First-principles data

With PBEsol, we obtain for orthorhombic Ba3Al2Si2 (Immm) an electronic density of states near the Fermi level (within about 0.2 eV) of 0.556 states/eV per atom.
Calculations on monoclinic WTa3Si2Ge2 (Pm) with rSCAN (remark: doubtful: it includes the strain energy of another functional's geometry) yield a formation energy of -0.1 eV/atom.
Calculations on hexagonal lanthanum(III) chloride (under an applied pressure of 8 GPa) with r²SCAN yield a calculated VBM–CBM gap of 4.6 eV. In the lab, LaCl3 (P63/m) at ambient pressure shows a band gap of 7.0 eV.
Calculations on tetragonal BaMnPBi (I4/mmm) with HSE06 yield a largest local spin magnetic moment μ_spin of 4.100 μB.
Calculations on NiWO4 (P2/c) (-2.4% uniaxial strain along [100]) with PBE (remark: doubtful) yield a reciprocal of the direction-averaged inverse hole effective mass of 2.325 m_0.
With SevenNet-0 (machine-learned potential), we obtain for trigonal Sc5BN6 (P3m1) (remark: without LO-TO splitting) a top zone-centre optical mode of 1198 cm^-1.
With GFN1-xTB (tight binding), we obtain for Ge7Si (Pmm2) (-1.5% biaxial strain in the (100) plane) a volume of 24 Å3/atom.
With PET-OMat-S (machine-learned potential), we obtain for monoclinic ordered Ge2.5Si0.5N4 (Pm) ((001)-plane biaxial strain: -1.2%) a volume of 12 Å3/atom.
Calculations on monoclinic titanium tetrabromide (C2/c) ((001)-plane biaxial strain: +2.4%, cell clamped out of plane) with r2SCAN+D3(BJ) yield a strain energy per atom of 1.807 meV atom⁻¹ and an average in-plane normal stress (+ tensile, − compressive) of 0.514 GPa.
Calculations on orthorhombic zirconium ditelluride (Cmce) with r2SCAN+D3(BJ) yield a formation energy of -1.0 eV/atom. In the lab, ZrTe2 (P-3m1) shows a formation enthalpy of -294.1 kJ/mol, or -1.016 eV/atom (powder, 298.15 K, fluorine combustion calorimetry).
Calculations on Ti3Fe2Ge (Fd-3m) with PBE yield a magnetization M of 0.0 μB/atom.
Calculations on VTiSi2 (Cmmm) with PET-MAD-S 1.6 (machine-learned potential) yield a lowest optical phonon frequency at Γ (imaginary shown as negative) of 106.4 cm^-1.
With PBE+D3(BJ), we obtain for InGaSeTe (R3m) (+2.4% biaxial strain in the (0001) plane, other dimensions held) a lowest optical phonon frequency at Γ (imaginary shown as negative) of 39.89 cm^-1.
Calculations on rhombohedral PbCdS2 (R-3m) (keeping the PbCdSe2 lattice) with PBEsol (remark: doubtful) yield an electron band mass of 0.24 m_0.
Calculations on monoclinic In2GaP3 (Cm) with LAK (remark: doubtful: it includes the strain energy of another functional's geometry) yield a formation energy of -0.5 eV/atom.
Calculations on trigonal ordered In0.5Ga0.5P (P3m1) ((0001)-plane biaxial strain: -1.6%) with PBE yield a strain perpendicular to the (0001) plane of 0.700 %.